Simulation summary

## pilsenite (Bi4Te3) in R-3m, rhombohedral, substitutional Y on the Bi site (Y_Bi) (6-fold site), 1 in 16
optB88-vdW results
substitution energy E_sub: -3.12 eV

## (110) Au5Pt4 surface in I4/mmm, tetragonal, 18.1 Å film
DFT-PBEsol results
WF: 5.72 eV

## SrZnO2 in Pnma
DFT (r2SCAN) results
lattice parameter a: 5.831 Å
unit-cell parameter b: 3.343 Å
lattice constant c: 11.35 Å
volumetric mass density: 5.555 g/cc
mean nearest-neighbour (NN) spacing: 2.115 Å
average nearest-neighbor distance around Sr (CN = 7): 2.610 Å
lab value: a = 5.84, b = 3.35, c = 11.37 Å (diffraction, on the paper's own axes)

## Ni2PdCo2 in R3m, rhombohedral
DFT (r2SCAN) results
remark: doubtful: it includes the strain energy of another functional's geometry
E_f: 0.08 eV/atom

## Al2ZnNi2 in P-3m1, trigonal, neutral Al vacancy (V_Al), 30-atom cell
SCAN results
mean density of states in a window of roughly ±0.4 eV centred on E_F: 0.452 states/eV per atom

## WCa2SeO8 in P2/c, monoclinic
HLE17 results
remark: doubtful
m_e*: 3.67 m_0

## MoZrSeTe3 in P3m1, trigonal, neutral Mo antisite on the Zr site (Mo_Zr), 24-atom cell, from the pure elements
DFT (LDA) results
remark: doubtful: it includes the strain energy of another functional's geometry
defect formation enthalpy ΔH_f: 2.42 eV

## ordered Cd0.5Zn0.5Te in P-4m2, tetragonal, substitutional Mn on the Zn site (Mn_Zn), 1 in 8
DFT (r2SCAN) results
substitution energy E_sub: -0.11 eV

## BaAs3 in C2/m, monoclinic
hybrid DFT (HSE06) results
E_f: -0.74 eV/atom

## MoHfCN in P31m, trigonal, substitutional Cr on the Mo site (Cr_Mo) (6-fold site), 16.7% Cr
DFT-PBEsol results
mean density of states in a window of roughly ±0.4 eV centred on E_F: 0.456 states/eV per atom

## (10-10) hexagonal BaBr2 surface, 7.3 Å film
DFT (r2SCAN) results
surface energy σ: 0.26 J m⁻²

## ordered Hf0.5Ti0.5I3 in P-31m, trigonal, neutral Ar interstitial (Ar_i), 24-atom cell
r2SCAN+rVV10 results
remark: doubtful: the cells may differ in a second way, such as a distortion that only some of them made, so their differences needn't come from the stated change
mean density of states in a window of roughly ±0.4 eV centred on E_F: 0.249 states/eV per atom
spin polarization near E_F: 55.20 %
total spin magnetic moment of the cell: 5.814 μB
maximum spin magnetic moment on a single atom: 1.471 μB

## ZnSnBaSb2 in Cc, monoclinic, neutral Sn antisite on the Zn site (Sn_Zn), 30-atom cell, from the pure elements
r2SCAN+SOC results
remark: doubtful: it includes the strain energy of another functional's geometry
defect formation enthalpy ΔH_f: 1.01 eV

## Ge2BiSb3Te8 in Pm, sheet, 2 layers
r2SCAN+rVV10 results
cleavage energy: 0.33 J m⁻²

## (10-11) Mn3Sb2 surface in R-3m, rhombohedral, 9.0 Å film
DFT (r2SCAN) results
remark: doubtful
surface energy σ: 0.59 J m⁻²

## AlGa2Pt4Sr in R-3m, rhombohedral, substitutional Ca on the Sr site (Ca_Sr), 1 in 4
DFT (LDA) results
mean density of states in a window of roughly ±0.4 eV centred on E_F: 0.369 states/eV per atom